PBE+U run on Ni2V2Ta2O9 (space group P-3c1) finished: volume = 11 Å³ per atom
PBEsol run on Fe7 Ni1 Pt8 (space group Cmmm, No. 65), under 4 GPa pressure finished: magnetization M = 1.4 Bohr magnetons per atom
r²SCAN run on Lu1 Ni1 P1 (space group F-43m, No. 216) finished: lowest q = 0 optical phonon frequency ν_opt (minus sign if imaginary) = 204.7 cm-1
PBEsol run on ordered ZnS0.5Se0.5 (space group R3m, No. 160) finished: calculated lowest direct bandgap = 1.415 eV
revTPSS run on L11 PtCu (space group R-3m) finished: density of states within about 0.2 eV of the Fermi energy = 0.434 states/eV per atom, average vF = 7.306 10⁵ m/s
SCAN run on Au1 Pb4 Rh1 (space group I422, No. 97) finished: calculated bandgap = 0.0 eV
rev-vdW-DF2 run on CsCl-type RbBr (space group Pm-3m) finished: volume = 34 Å³ per atom; vs expt.: RbBr (Fm-3m): volume = 40.65 Å³/atom (diffraction)
PBE run on N2 Si1 Zn1 (space group P3m1, No. 156), +2.25% shear deformation between [11-20] and [1-100] finished: mean nearest-neighbour distance = 1.791 Å, shortest Zn–neighbor distance in the first coordination shell = 1.954 Å, largest Zn–ligand distance in the first coordination shell = 2.118 Å